Crystal, Space group, System, Functional, Remark, "Computed direct gap E_g,dir [eV]", lab value
tetragonal ordered PbZr₀.₅Ti₀.₅O₃, "I4mm, no. 107", -, HSEsol, -, 3.708, -
trigonal ordered Cd₀.₅Zn₀.₅S₀.₅Se₀.₅, "P3m1, no. 156", -, hybrid DFT (HSE06), -, 1.628, "Cd0.5Zn0.5S0.5Se0.5 (wurtzite, P63mc): band gap 2.43 eV (film, 300 K, optical transmission)"
pyrochlore bismuth tin oxide, "Fd3̄m, no. 227", -, PBE0, -, 4.931, -
orthorhombic diniobium pentoxide, "Pbam, no. 55", [010] axis strained uniaxially by +1%, hybrid DFT (HSE06), -, 4.074, "unstrained Nb2O5 (orthorhombic T-phase, Pbam): band gap 3.42 eV (powder, UV-vis spectroscopy)"
rhombohedral MoSTe, "R3m, no. 160", "-2.4% biaxial strain in (0001), no Poisson relaxation", HSE06@PBE, -, 1.750, -
monoclinic zinc metasilicate, "C2/m, no. 12", "ε = +3% along [010], all other strain components zero", PBE0@PBE, -, 5.227, -
Cd3Pb5O8, Imm2, -, HSE06@PBE, -, 2.347, -
glaserite-type K₁.₅Na₀.₅SeO₄, -, [11̄00] axis strained uniaxially by +3%, SCAN, -, 4.471, -
tetragonal ordered Ge₀.₅Sn₀.₅O, "P4/nmm, no. 129", at a pressure of 2 GPa, rev-vdW-DF2, doubtful: the gap is so narrow that the bands may be crossed or inverted, 0.820, -
YAl2N3, Immm, -, hybrid DFT (HSE06), -, 3.247, -
GeSi7C8, P3m1, +0.75% shear strain between [1-100] and [0001], HSE06@PBE, -, 4.370, -
trigonal Hf₂O₆Zr, "P3̄m1, no. 164", -, DFT (PBEsol), -, 3.663, -
BiSbTe₃, -, 2D sheet, hybrid DFT (HSE06), -, 1.379, -
hexagonal diamond elemental silicon, "P6₃/mmc, no. 194", -, hybrid DFT (HSE06), -, 1.723, "Si (Fd-3m): smallest direct gap 3.37 eV (0 K, at Gamma point)"
Ba2ZrTiO6, P4/mmm, +0.8% uniaxial strain along [001], hybrid DFT (HSE06), -, 3.717, -
HfZr3O8, C2/m, at 4 GPa, DFT (PBEsol), -, 3.661, -
cubic Ca₂H₆Os, "Fm3̄m, no. 225", "+2% biaxial strain in (110), no Poisson relaxation", hybrid DFT (HSE06), -, 3.986, -
rhombohedral CdInO₄Sc, "R3m, no. 160", "ε = +3% along [0001], all other strain components zero", PBE0, -, 3.122, -
trigonal Na₃NbO₉Ta₂, "P3̄m1, no. 164", -, HSE06@PBE, -, 4.033, -
cubic barium metatitanate, "Pm3̄m, no. 221", -, PBEsol0, -, 3.884, "band gap 3.41 eV (thermal gap from high-temperature equilibrium conductivity (above 600 C), conductivity minimum vs PO2)"
wurtzite InP, P63mc, at 1.5 GPa, GW (G0W0@PBE), -, 1.224, "InP (P63mc): band gap 1.42 eV (nanostructure, 300 K, photoluminescence)"
ilmenite-type MgSnO3, R-3, -, GW (G0W0@PBEsol), -, 4.746, -
TiSi3O8, C2/m, on the lattice of GeSi3O8, DFT-LDA, -, 1.660, -
monoclinic HILi₆S₂, "C2, no. 5", -, DFT (PBEsol), -, 3.624, -